alpha-cristobalite silicon(IV) oxide [No. 92] was studied in LDA, where its lowest zone-center optical phonon frequency (negative if imaginary) equals 45.45 cm-1, its average high-frequency dielectric constant equals 2.314, its isotropically averaged refractive index n(λ → ∞) equals 1.521 and its birefringence n∥ − n⊥ relative to the optic axis equals -0.005. Experimentally, it has an electronic permittivity of 2.21 (in the basal plane), a refractive index of 1.48 (cristobalite, average index) and a size of the birefringence of 0.003 (α-cristobalite, single crystal, average value for the natural mineral).

LiS8Sb3 [No. 14] (at 3 GPa) was studied in GGA-PBEsol, where its electron effective mass equals 0.66 m0.

Within GGA-PBEsol, Ba2O9SrTi3 [No. 65] (at 5 GPa) is found to have an electron effective mass of 0.55 m0.

Within GGA-PBE, BrCl3Zn2 [No. 187] (remark: without LO-TO splitting) is found to have a highest optical phonon frequency at Γ of 280 cm-1.

Within rSCAN, CuGe2O6Pb3 [No. 99] is found to have a net magnetization of 0.01 μ_B/atom.

Cd4HgTe5 [No. 160] was studied in Stillinger-Weber (force field) (remark: without LO-TO splitting), where its highest optical phonon frequency at Γ equals 203 cm-1.

A two-dimensional crystal of Bi4GeSnTe8 (+1% uniaxial strain along a shortest lattice vector) was studied in GGA-PBEsol, where its electron affinity (EA) equals 4.39 eV.

Within GGA-PBE, m-zirconium(IV) oxide (remark: doubtful) is found to have a hole eff. mass (directional harmonic avg.) of 2.550 m0.

Within r²SCAN, HfZrO4 [P-4m2] (+0.5% biaxial strain in the (110) plane) is found to have a calculated VBM–CBM gap of 4.78 eV.

Within GGA-PBE, La2Y2N3F3 [Pm] (+1.6% uniaxial strain along [001], other dimensions held) is found to have a hole eff. mass (directional harmonic avg.) of 1.296 m0, an elastic strain energy of 1.608 meV per atom and a uniaxial stress (tension positive) of 2.150 GPa.

Within GGA-PBE, AgTa3W4 [No. 6] (+0.5% uniaxial strain along [010]) is found to have a calculated VBM–CBM gap of 0.00 eV.

Within r²SCAN, BaSrHf2O6 [Imm2] (at 20 GPa) is found to have an average high-frequency dielectric constant of 4.278 and an isotropically averaged refractive index n(λ → ∞) of 2.068.

Within PET-OMat-S (machine-learned potential), Mg4Bi2Se [P4/mmm] (remark: without LO-TO splitting) is found to have a highest optical phonon frequency at Γ of 268 cm-1.

Within revPBE, MnZn3 [No. 123] (+2.25% biaxial strain in the (100) plane, other dimensions held) is found to have a density of states within about 0.4 eV of the Fermi energy of 0.450 states/eV per atom and a largest on-site spin moment of 3.243 μ_B. Measurements on unstrained MnZn3 (α) find an ordered moment of 2.5 μB (for Mn, neutron diffraction).

Within GGA-PBE, PtSi4Ti3 [No. 6] (+0.75% biaxial strain in the (010) plane) is found to have a calculated VBM–CBM gap of 0.00 eV.

Ga3PSb2 [No. 156] (at 1.5 GPa) was studied in PBEsol0 (remark: doubtful: the step to a band edge, which was taken from another method's bands, may not hold here), where its calculated Eg^dir equals 0.270 eV.